Computed values

At the PET-OMAD-S (machine-learned potential) level, AgTl3As2Se2 in No. 115 (remark: without LO-TO splitting) shows an ω_max(Γ) of 185 cm-1. At the HSE06 level, YZr3N4 in No. 65 (remark: doubtful: it includes the strain energy of another functional's geometry) shows a ΔH_f of -1.8 eV per atom. At the PBEsol+DMFT level, Sr2Ru4Si3Ge in No. 38 shows a maximum dynamically screened moment of a d shell in the paramagnetic state of 0.025 Bohr magnetons, an instantaneous d-shell moment (maximum over sites) of 1.403 Bohr magnetons and a quasiparticle mass enhancement factor m*/m_b of 1.094. At the SevenNet-l3i5 (machine-learned potential) level, BaGeTeO6 in P-6c2 shows a G_Hill of 41.71 GPa, an isotropic Young's modulus in the Voigt–Reuss–Hill (VRH) scheme of 108.4 GPa, an elastic constant C11 of 195.8 GPa, an elastic constant C12 of 93.67 GPa, an elastic constant C13 of 42.22 GPa and an elastic constant C33 of 113.4 GPa. At the HSE06 level, K5AgO2S in No. 123 (remark: without LO-TO splitting) shows an ω_max(Γ) of 538 cm-1. According to HSE06, CdZn3S3Te in No. 156 (ε = +1.5% along [1-100], all other strain components zero) has a mean nearest-neighbour distance of 2.425 Å, a shortest center-to-vertex distance in the S coordination polyhedron of 2.340 Å and a largest S–ligand distance in the first coordination shell of 2.556 Å. At the HSE06 level, neodymium oxide fluoride in No. 129 shows a largest local magnetic moment (spin contribution) of 2.887 Bohr magnetons. According to r²SCAN, TiSi3C4 in No. 38 ([010] axis strained uniaxially by +0.75%) has a calculated lowest direct bandgap of 1.962 eV. According to LDA, B2 CoAl in Pm-3m has a volume of 11 Å^3/atom. At the r²SCAN level, CaLaPt2Zn2 in P-3m1 (on the lattice of SrLaPt2Zn2) shows a lowest optical phonon frequency at Γ (imaginary shown as negative) of 48.20 cm-1. According to HSE06, Pd5Hf in No. 65 (using the Pd5Zn cell parameters) has a mean density of states in a window of roughly ±0.2 eV centred on E_F of 0.250 states/eV per atom. According to PBEsol+DMFT, Zr2TaVN4 in P3m1 has a maximum dynamically screened moment of a d shell in the paramagnetic state of 0.350 Bohr magnetons and an instantaneous d-shell moment (maximum over sites) of 1.777 Bohr magnetons. According to PBEsol, LaInCu2O4 in No. 164 (remark: without LO-TO splitting) has an ω_max(Γ) of 704 cm-1. As measured, CdGeP2 (I-42d) has a thermal conductivity of 11 W/(m K) (298 K) and a thermal conductivity of 11 W/(m K) (chalcopyrite, 300 K). At the r²SCAN level, cadmium germanium diphosphide chalcopyrite shows a lowest optical phonon frequency at Γ (imaginary shown as negative) of 64.75 cm-1, a lattice thermal conductivity (κ_xx + κ_yy + κ_zz)/3 at 300 K of 14.35 W/mK, an in-plane (⊥ c) lattice thermal conductivity at 300 K of 14.09 W/mK, a c-axis lattice thermal conductivity at 300 K of 14.87 W/mK and a mean phonon thermal conductivity κ_ph at 300 K, excluding phonon-isotope scattering of 14.91 W/mK. According to PBEsol, Ti3MoIr2 in No. 65 ((001) in-plane biaxial strain of +0.5%) has a lowest optical phonon frequency at Γ (imaginary shown as negative) of 111.6 cm-1. According to r²SCAN, RbNaH2Cl4 in No. 97 (remark: doubtful) has a hole eff. mass (directional harmonic avg.) of 1.394 m₀. Experiment gives Mn2CoSn (F-43m) a saturation moment per atom of 0.745 μB (polycrystal, 5 K, SQUID). At the revTPSS level, Mn2CoSn in No. 216 shows a total magnetic moment per atom of 2.1 Bohr magnetons per atom. According to PET-OMat-S (machine-learned potential), BaAlGaB2O7 in R3 (+2.4% uniaxial strain along [11-20]) has a volume of 16 Å^3/atom. At the r²SCAN level, HgZnS2 in R3m shows a lowest optical phonon frequency at Γ (imaginary shown as negative) of 18.19 cm-1. At the LDA level, PbHg3Te4 in No. 215 (remark: without LO-TO splitting) shows an ω_max(Γ) of 128 cm-1. At the HSE12s level, CsGaGeBrCl5 in No. 1 shows a calculated bandgap of 3.9 eV. According to MACE-MPA-0 (machine-learned potential), LiZrNO in No. 187 has an elastic constant C44 of 100.6 GPa and a Poisson's ratio (Voigt–Reuss–Hill average) of 0.324. At the PET-MAD-S 1.6 (machine-learned potential) level, YRh2NiB in No. 123 (ε = +2% along [100], all other strain components zero) shows an energy relative to the unstrained structure of 5.035 meV per atom and an axial stress under uniaxial loading (tensile positive) of 5.626 GPa. According to AM05, LaIrGa3 in No. 107 has a ΔH_f of -0.7 eV per atom.